DFT results

Al<sub>5</sub>GaP<sub>3</sub>As<sub>3</sub> in P3m1, under biaxial strain of +2% in the (0001) plane
functional: r2SCAN
hole effective mass m<sub>h</sub>* harmonically averaged over directions: 0.305 m₀
strain-induced change in total energy: 9.698 meV atom⁻¹
avg. in-plane stress (+ = tension): 3.480 GPa

NiPd<sub>2</sub>Co in P3m1
functional: EAM (force field)
V/N: 13 Å³/atom

NbV<sub>3</sub>C<sub>4</sub> in P4/mmm, with the lattice vectors of Ta<sub>3</sub>NbC<sub>4</sub>
functional: rev-vdW-DF2
electronic DOS in a window of about ±0.2 eV centered on the Fermi energy: 0.656 states/eV per atom

WNi in P4/mmm
functional: PBEsol
V/N: 13 Å³/atom

Ti2InN in P63/mmc
functional: PBEsol
V/N: 14 Å³/atom

post-perovskite MgGeO3 in Cmcm
functional: PBEsol
V/N: 9 Å³/atom
observed: MgGeO3 (C2/c): volume 10.88 Å³/atom (293 K, diffraction)

MoTi in Pmm2
functional: r2SCAN+rVV10
electronic DOS in a window of about ±0.2 eV centered on the Fermi energy: 1.036 states/eV per atom

In<sub>6</sub>GeS in P-6m2, under 1 GPa pressure
functional: LDA
V/N: 28 Å³/atom

ordered In<sub>0.5</sub>Ga<sub>0.5</sub>N in R-3m
functional: PBE
density: 7.744 g/cc
average nearest-neighbor distance: 2.217 Å
a: 3.178 Å
c-axis length: 15.64 Å
average of the 6 shortest interatomic distances from the Ga site: 2.182 Å

Al<sub>2</sub>CuTi in Imm2
functional: PBE
electronic DOS in a window of about ±0.2 eV centered on the Fermi energy: 0.877 states/eV per atom
Fermi velocity averaged over the Fermi surface: 3.288 10⁵ m/s

Cu2GaAlS4 in I-4, +2.25% biaxial strain in the (001) plane, other dimensions held
functional: PBE
hole effective mass m<sub>h</sub>* harmonically averaged over directions: 0.509 m₀
strain-induced change in total energy: 9.234 meV atom⁻¹
avg. in-plane stress (+ = tension): 3.393 GPa

delafossite CuRhO2 in R-3m, -1.6% uniaxial strain along [1-100]
functional: GLLB-SC
calculated minimum direct energy gap: 1.943 eV

GaInSSe, sheet, +1% in-plane biaxial strain
functional: PBEsol
electron effective mass m*: 0.20 m₀

SnHfSe<sub>4</sub>, sheet, with the lattice vectors of HfSnS<sub>4</sub>
functional: r2SCAN
electronic DOS in a window of about ±0.2 eV centered on the Fermi energy: 0.149 states/eV per atom

Ga2PAs in Pm
functional: GFN1-xTB (tight binding)
V/N: 23 Å³/atom

molybdenum(IV) selenide, sheet, -3% in-plane biaxial strain
functional: PBEsol
remark: without LO-TO splitting
maximum zone-center phonon frequency (no LO-TO splitting): 362 cm^-1

Pb<sub>2</sub>Cs<sub>2</sub>Cl<sub>3</sub>Br<sub>3</sub> in P4mm, under 0.5 GPa pressure
functional: PBEsol
V/N: 37 Å³/atom

K<sub>3</sub>Sb<sub>2</sub>Cl<sub>9</sub> in P321, under biaxial strain of +3% in the (0001) plane
functional: r2SCAN
strain component in the direction normal to (0001): -2.040 %

WZr<sub>3</sub>Hf<sub>3</sub>N<sub>7</sub> in I4mm
functional: PET-OMAD-S (machine-learned potential)
single-crystal elastic constant C44: 82.53 GPa
Voigt-Reuss-Hill Poisson ratio ν<sub>VRH</sub>: 0.290
isotropic aggregate V<sub>P</sub>: 6.139 km s⁻¹
polycrystalline transverse sound velocity: 3.338 km s⁻¹
Θ<sub>D</sub> (elastic): 493.5 K

high quartz (silicon(IV) oxide), under biaxial strain of +1.5% in the (11-20) plane
functional: BKS (force field)
strain-induced change in total energy: 4.547 meV atom⁻¹
avg. in-plane stress (+ = tension): 3.541 GPa

K5CuSb2 in R-3m, +1.2% biaxial strain in the (0001) plane
functional: PBEsol
calculated electronic band gap: 0.8 eV

NbRbN<sub>2</sub> in R-3m
functional: PBE
lowest Γ-point phonon frequency excluding acoustic modes (imaginary reported as negative): -202.7 cm^-1

SnHfSi<sub>2</sub>O<sub>8</sub> in I-4m2
functional: LDA
hole effective mass m<sub>h</sub>* harmonically averaged over directions: 2.022 m₀

AlGaPSb in P3m1
functional: mBJ
calculated minimum direct energy gap: 0.157 eV

Ru<sub>2</sub>SrBaO<sub>6</sub> in Imm2, under biaxial strain of -1% in the (001) plane
functional: LDA
V/N: 12 Å³/atom

PtPdS4, sheet, +1.5% biaxial strain in its plane
functional: rev-vdW-DF2
conduction band minimum below the vacuum level: 5.1 eV

ordered Ta<sub>0.25</sub>Nb<sub>0.75</sub>P in C2, under uniaxial strain of +2.25% in the [100] direction, other dimensions fixed
functional: r2SCAN
strain-induced change in total energy: 10.25 meV atom⁻¹
tension-positive uniaxial stress: 9.174 GPa

HfSiC<sub>2</sub> in Cm, under biaxial strain of -2% in the (001) plane
functional: PBE
calculated electronic band gap: 0.0 eV

MoB2 in P63/mmc, +4.5% biaxial strain in the (11-20) plane
functional: LAK
electronic DOS in a window of about ±0.2 eV centered on the Fermi energy: 0.216 states/eV per atom

epsilon-indium(II) selenide in P-6m2, under biaxial strain of -0.8% in the (0001) plane
functional: LDA
calculated electronic band gap: 0.2 eV
observed: unstrained InSe (P-6m2): band gap 1.31 eV (4 K, near-band-edge photoluminescence peak)

ordered MoS<sub>1.5</sub>Se<sub>0.5</sub> in Pmn2<sub>1</sub>, under biaxial strain of +3% in the (010) plane
functional: PBE+D3(BJ)
first-shell Mo bond distance (max.): 2.540 Å
strain component in the direction normal to (010): -1.033 %

ordered Sn<sub>0.5</sub>Ge<sub>0.5</sub>C<sub>7</sub> in P-4m2, (001) biaxial strain, ε<sub>∥</sub> = +1%, ε<sub>⊥</sub> = 0
functional: PBE
strain-induced change in total energy: 3.386 meV atom⁻¹
avg. in-plane stress (+ = tension): 6.934 GPa